First-principles data

According to HISS, VAu4 [C2/m, #12] has a density of states within about 0.4 eV of the Fermi energy of 0.233 states/eV per atom and a largest on-site spin moment of 2.649 Bohr magnetons. In experiments on VAu4 (I4/m), the ordered moment is 1 μB (for V, pulsed-field magnetization).
At the DFT (PBEsol) level, Fe8Co2InSn [I4/mmm, #139] shows a compression modulus of 165 GPa.
At the WC level, Mg2PbS3 [P-3m1, #164] (biaxially strained by +2% in the (0001) plane, cell otherwise fixed) shows a computed lowest direct bandgap of 1.638 eV.
According to DFT (PBEsol), CuAgHgSiTe4 [I-4, #82] has a compression modulus of 52 GPa.
At the sX-LDA level, Hf2Ta3Rh [R-3m, #166] shows a computed band gap of 0.00 eV.
At the DFT (PBEsol) level, ScPt2Ga4 [R-3m, #166] shows an intrinsic resistivity at 300 K of 16.9 μΩ cm.
At the r2SCAN+rVV10 level, Pt2Ni2GeSi [P4mm, #99] shows a cell volume per atom of 13.0 Å³ per atom.
At the r2SCAN+rVV10 level, Hf2CoPdGe2 [P3m1] shows a density of states within about 0.2 eV of the Fermi energy of 0.447 states/eV per atom.
At the PBEsol+DMFT level, NiSc2SiO6 [R-3, #148] shows a computed band gap of 4.90 eV.
According to DFT (r2SCAN), TiAuZn4 [P6/mmm] has a ρ of 9.374 g/cc, a mean nearest-neighbor separation of 2.586 Å, a lattice parameter along the a axis of 4.266 Å, a c of 5.693 Å and a ⟨dNN⟩ (Ti site, 14-fold coordination) of 2.825 Å.
At the DFT (r2SCAN) level, AgMn2GaSe4 [I-42m, #121] (at the lattice parameters of AgCd2GaSe4) (remark: without LO-TO splitting) shows a highest-frequency Γ mode without LO–TO splitting of 219 cm⁻¹.
At the r2SCAN+D3(BJ) level, CaAgCuSi2 [F222, #22] shows a density of states within about 0.4 eV of the Fermi energy of 0.296 states/eV per atom.
At the hybrid DFT (HSE06) level, K2HfBr6 [C2/m, #12] (at the lattice parameters of Tl2HfBr6) shows a computed band gap of 4.42 eV.
At the hybrid DFT (HSE06) level, MgIn2Se4 [I-42m, #121] (biaxially strained by +1.6% in the (110) plane, cell otherwise fixed) shows a computed lowest direct bandgap of 1.906 eV, an energy difference ΔE with respect to the unstrained lattice of 3.286 meV per atom and an average in-plane normal stress (+ tensile, − compressive) of 1.100 GPa.
According to DFT (r2SCAN), ScInAl2N4 [P-4m2] (-1.2% biaxial strain in the (100) plane) has a c of 9.248 Å, a ρ of 4.517 g/cc, a mean nearest-neighbor separation of 1.959 Å, a shortest center-to-vertex distance in the N coordination polyhedron of 1.900 Å, a longest center-to-vertex distance in the N coordination polyhedron of 2.133 Å and an out-of-plane strain ε⊥ for the (100) orientation of 0.832 %.
At the DFT (r2SCAN) level, In2PBi [P3m1, #156] shows a cell volume per atom of 31.7 Å³ per atom.